Pressure slope of the gap, by material and method

rhombohedral BiFeO3
- calculated, r²SCAN+U: -10.7 meV/GPa
- lab: -58 meV/GPa (rhombohedral, single crystal, below 3.4 GPa, optical absorption under pressure)

h-BN (P63/mmc)
- calculated, r²SCAN+rVV10: -145 meV/GPa
- lab: -36 meV/GPa (for the indirect gap, from the optical absorption edge)

rock-salt PbSe
- calculated, r²SCAN+rVV10: -63 meV/GPa
- lab: -91 meV/GPa (295 K, direct gap, optical absorption edge)

cubic diamond (C)
- calculated, r2SCAN meta-GGA: 5.2 meV/GPa
- lab: 5 meV/GPa (diamond, single crystal, indirect gap, natural diamond)

alpha-Ge
- calculated, r2SCAN meta-GGA: 135 meV/GPa
- lab: 51 meV/GPa
- lab: 50 meV/GPa
- lab: 48 meV/GPa

antimonselite (Sb2Se3)
- calculated, r²SCAN+rVV10: -88 meV/GPa
- lab: -140 meV/GPa

rock-salt RbI
- calculated, r²SCAN+rVV10: 191 meV/GPa
- lab: 197 meV/GPa (NaCl structure, from shift of lowest exciton absorption peak, up to 3 kbar, UV absorption under pressure)

zinc-blende GaN (F-43m)
- calculated, r2SCAN meta-GGA: 34.2 meV/GPa
- lab: 43 meV/GPa (zincblende)